PBEsol predicts that B19 MoIr (space group Pmma) (-2% biaxial strain in the (001) plane) has a lattice constant a of 4.321 Å, a lattice constant b of 2.690 Å, a lattice constant c of 4.860 Å, a density of 16.94 g/cm³, a mean distance to the nearest neighbour of 2.659 Å and a shortest distance from Ir to its first shell of neighbours of 2.659 Å. When MoIr (Pmma) is measured, a = 4.429, b = 2.752, c = 4.804 Å (diffraction, on the paper's own axes).
PBEsol predicts that WRu$_3$ (space group No. 25) (remark: without LO-TO splitting) has a highest zone-center phonon of 224 cm-1.
HSE06 predicts that PdSiGe (space group No. 31) has a bulk modulus of 130 GPa.
r²SCAN gives 2H-CuGaO$_2$ (space group No. 194) a highest zone-centre vibration of the computed cell of 769.7 cm⁻¹.
r²SCAN predicts that Sr$_4$Bi$_2$O (space group No. 107) has a lattice constant a of 5.015 Å, a lattice constant c of 17.70 Å, a density of 5.853 g/cm³ and a mean distance to the nearest neighbour of 2.906 Å.
optB88-vdW gives Rb$_2$InBr$_5$ (space group No. 123) a highest zone-centre vibration of the computed cell of 189.0 cm⁻¹.
PET-MAD-S 1.6 (machine-learned potential) predicts that MgCd$_4$ZnTe$_6$ (space group No. 156) has a bulk modulus of 38 GPa.
HSE06 predicts that Cs2OsO2F4 (space group C2/m) has a volume of 19.8 Å³/atom.
r²SCAN gives ZrSi (space group P21/m) a density of states within about 0.4 eV of the Fermi level of 0.321 states/eV per atom.
LDA gives BaZnCu (space group No. 187) a volume of 24.0 Å³/atom.
HSE06 predicts that Sc$_2$InYN$_4$ (space group No. 166) has a calculated band gap of 1.72 eV.
LDA predicts that ordered In$_{0.75}$Al$_{0.25}$As$_{0.5}$Sb$_{0.5}$ (space group No. 156) (external pressure of 4 GPa) has a volume of 27.4 Å³/atom.
MACE-MPA-0 (machine-learned potential) gives Ba$_2$CuAgGe$_6$ (space group No. 38) (remark: without LO-TO splitting) a highest zone-center phonon of 172 cm-1.
r2SCAN+D3(BJ) gives stibnite-type Bi$_2$S$_3$ (-2.4% axial strain along [001] at fixed cross-section) a lowest optical phonon at the zone centre (negative if imaginary) of 20.40 cm⁻¹.
r²SCAN gives alpha-cristobalite SiO$_2$ (space group No. 92) (remark: without LO-TO splitting) a highest zone-center phonon of 1199 cm-1. Experiment gives SiO2 (P41212) a highest zone-centre phonon of 1196 cm⁻¹ (powder, infrared spectroscopy).
PET-OMAD-S (machine-learned potential) predicts that LaYPS (space group No. 160) has a lowest optical phonon at the zone centre (negative if imaginary) of 114.9 cm⁻¹.
OFR2 gives In3PSb2 (space group P3m1) a volume of 31.4 Å³/atom.
PET-OMAD-S (machine-learned potential) predicts that VN (space group No. 109) has a lowest optical phonon at the zone centre (negative if imaginary) of 290.0 cm⁻¹.
HSE06 predicts that ordered ZnZr$_{0.5}$Ti$_{0.5}$ (space group No. 99) has a calculated band gap of 0.00 eV.
HSE06 gives Ba$_4$LiZn (space group No. 123) an elastic constant C33 of 19.12 GPa, an elastic constant C44 of 8.85 GPa, a Poisson's ratio (Hill average) of 0.228, a longitudinal speed of sound in a polycrystal of 2.408 km/s, a transverse speed of sound in a polycrystal of 1.429 km/s and an elastic Debye temperature of 129.6 K.
r2SCAN+rVV10 predicts that Ag$_2$HgSiTe$_4$ (space group No. 121) has a volume of 31.0 Å³/atom.
r²SCAN predicts that YZrAl$_4$ (space group No. 216) (remark: without LO-TO splitting) has a highest zone-center phonon of 439 cm-1.
HSEsol gives TiNbGe (space group No. 189) a density of states within about 0.2 eV of the Fermi level of 0.415 states/eV per atom.
r2SCAN+rVV10+SOC gives La2YTl3Se6 (space group C2/m) (remark: doubtful: it includes the strain energy of another functional's geometry) an energy of mixing from LaTlSe2 and YTlSe2 in the R-3m structure of 4.556 meV/atom.